DFT results

As measured, unstrained WP2 (Cmc21) has a volume of 14.64 Å³/atom (diffraction). WP2 in Cmc21 (+2% biaxial strain in the (100) plane) was studied in DFT-r2SCAN, where its volume equals 15 Å^3/atom.
Within DFT-r2SCAN, the Zr-In-Ga compound ZrIn₂Ga in P4/mmm is found to have a volume of 21 Å^3/atom.
Within DFT-r2SCAN, Ra₂AsI in R-3m (-2% [11-20] uniaxial strain) is found to have a volume of 46 Å^3/atom.
Pb₂CdSSe₂ in Imm2 was studied in DFT (LDA), where its volume equals 25 Å^3/atom.
lutetium yttrium oxide (Lu₅YO₉) in P31m was studied in DFT-PBEsol, where its volume equals 13 Å^3/atom.
Rb₂SeSO₅ in P1 was studied in MACE-MPA-0 (machine-learned potential), where its volume equals 23 Å^3/atom.
cadmium hafnium oxide (Cd₆HfO₈) in Fm-3m was studied in r²SCAN+D3(BJ), where its volume equals 14 Å^3/atom.
magnesium scandium zirconium carbide (MgScZr₂C) in P4/mmm was studied in DFT-r2SCAN, where its volume equals 19 Å^3/atom.
Within DFT (LDA), In3AlP4 in I-42m is found to have a volume of 24 Å^3/atom.
Within DFT-r2SCAN, ScAu4In in Cmmm is found to have a volume of 18 Å^3/atom.
Within PET-OMAD-S (machine-learned potential), vanadium tungsten carbide (V₄WC₄) in I4/m is found to have a volume of 10 Å^3/atom.
Within BEEF-vdW, Zr₂P₂TeSe in Imm2 is found to have a volume of 21 Å^3/atom.
Within r²SCAN+SOC, InGa₃P₃Sb in R3m is found to have a volume of 24 Å^3/atom.
Ca₂SeF₂ in I4/mmm was studied in PET-MAD-S 1.6+D3(BJ) (machine-learned potential), where its volume equals 17 Å^3/atom.
Experiment gives unstrained PbO (P4/nmm) a volume of 19.84 Å³/atom (diffraction). tetragonal lead(II) oxide (-1.5% [001] uniaxial strain) was studied in rev-vdW-DF2, where its volume equals 20 Å^3/atom.
Within DFT-PBEsol, Pb7Se6Te in R3m is found to have a volume of 37 Å^3/atom.
Cu3GeN in Pm-3m was studied in r²SCAN+SOC, where its volume equals 12 Å^3/atom.
In experiments on BaZnSi (P63/mmc), the volume is 26.90 Å³/atom (diffraction). BaZnSi in P-6m2 was studied in DFT-r2SCAN, where its volume equals 27 Å^3/atom.
Within DFT (LDA), calcium scandium sulfide (CaScS₂) in R-3m is found to have a volume of 19 Å^3/atom.
Experimentally, SrF2 (Fm-3m) has a volume of 15.54 Å³/atom (diffraction). Within DFT-r2SCAN, Ni2In-type strontium fluoride is found to have a volume of 14 Å^3/atom.
strontium cobalt germanide (SrCo₂Ge₂) in I4/mmm was studied in DFT-r2SCAN, where its volume equals 17 Å^3/atom.
Measurements on SrCd2Ge2 (I4/mmm) find a volume of 24.18 Å³/atom (diffraction). SrCd2Ge2 in I4/mmm was studied in MACE-MPA-0 (machine-learned potential), where its volume equals 24 Å^3/atom.
Within rVV10, PNO2F6 in C2/m (at 3 GPa) is found to have a volume of 11 Å^3/atom.
Cu₂InBSe₄ in I-4 was studied in DFT-PBEsol, where its volume equals 20 Å^3/atom.